Computed values

rev-vdW-DF2 run on Ni2B in I4/mcm, -2% biaxial strain in the (001) plane finished: calculated band gap = 0.00 eV; vs experiment: unstrained Ni2B (I4/mcm): band gap = 0 eV (metallic, no gap)
DFT-r2SCAN run on Sr2SiO4 in No. 139 finished: volume = 12.0 Å³/atom
MS-PBEl run on ScCuGa2 in No. 166 finished: density of states within about 0.2 eV of the Fermi level = 0.381 states/eV per atom, mean Fermi velocity = 6.629 10⁵ m/s
WC run on CoPd3 in Pm-3m finished: net moment = 0.79 μB/atom; vs experiment: CoPd3 (alloy, Fm-3m): saturation moment per atom = 0.85 μB (magnetic induction)
DFT (LDA) run on MgCu2Sn2 in No. 12 finished: density of states within about 0.2 eV of the Fermi level = 0.298 states/eV per atom
OFR2 run on Sr2Ag in No. 58, at 2 GPa finished: density of states within about 0.2 eV of the Fermi level = 0.727 states/eV per atom
PET-OMAD-S (machine-learned potential) run on AgCuBi in I4mm finished: energy of formation = 0.20 eV/atom
HSE12s run on Hf2NbSe2Te4 in No. 156 finished: density of states within about 0.2 eV of the Fermi level = 0.323 states/eV per atom
LAK run on IrAsTe in No. 198 finished: energy of formation = -0.47 eV/atom
DFT-PBEsol run on InGa4N3As2 in R3m finished: volume = 16.3 Å³/atom
r2SCAN+D3(BJ) run on NbReS3Se in No. 156 finished: energy of formation = -0.82 eV/atom
DFT-HSE06 run on CrMo2Fe6Si3 in No. 71 finished: density of states within about 0.4 eV of the Fermi level = 0.197 states/eV per atom, spin polarisation near the Fermi level = 72.91 %, largest spin moment on one atom = 2.374 μB
BLYP run on Li2PtAl in No. 216 finished: volume = 14.4 Å³/atom; vs experiment: volume = 13.47 Å³/atom (diffraction)
DFT-HSE06 run on baddeleyite-type TaNO finished: calculated band gap = 3.14 eV; vs experiment: band gap = 2.5 eV
DFT-PBEsol run on InGaAl3N5 in Imm2 finished: bulk modulus = 184 GPa
DFT-HSE06 run on ZnGa7 in No. 225 finished: energy of formation = 0.06 eV/atom
r2SCAN+SOC run on CdLaZnIn2 in No. 119 finished: volume = 24.7 Å³/atom
optB88-vdW run on SnIn2S2Te2 in No. 160 finished: density of states within about 0.2 eV of the Fermi level = 0.308 states/eV per atom
DFT-r2SCAN run on BaAgSi2P3 in No. 11, at the lattice parameters of BaCuSi2P3 finished: lowest optical phonon at the zone centre (negative if imaginary) = 42.77 cm⁻¹, mean electronic relative permittivity = 9.513, long-wavelength refractive index (mean over directions) = 3.084
r2SCAN+rVV10 run on Pb4CdSTe4 in R3m (remark: doubtful) finished: mean electron mass = 0.16 m_e
SevenNet-l3i5 (machine-learned potential) run on SrIrO6I in No. 149 finished: shear modulus (Hill average) = 31.23 GPa, Young's modulus (Hill average) = 83.35 GPa, elastic constant C11 = 156.4 GPa, elastic constant C12 = 95.51 GPa, elastic constant C13 = 55.07 GPa, elastic constant C33 = 87.90 GPa
DFT-r2SCAN run on 3R-CuAlO2 finished: mean lattice thermal conductivity at 300 K = 65.29 W/(m K), lattice thermal conductivity across the c axis at 300 K = 58.89 W/(m K), lattice thermal conductivity along the c axis at 300 K = 78.08 W/(m K), mean lattice thermal conductivity at 300 K with a single isotope of each element = 66.23 W/(m K); vs experiment: thermal conductivity = 3.5 W/(m K) (delafossite, 298 K, bulk material), thermal conductivity = 3.5 W/(m K) (delafossite, 298 K)
PET-OMAD-S (machine-learned potential) run on CdHgZn3Te5 in Imm2 finished: energy of formation = -0.34 eV/atom
r2SCAN+D3(BJ)-ATM run on K2ScSbTe3S in No. 6, uniaxially strained by +1.2% along [001] finished: mean electronic relative permittivity = 8.276, long-wavelength refractive index (mean over directions) = 2.877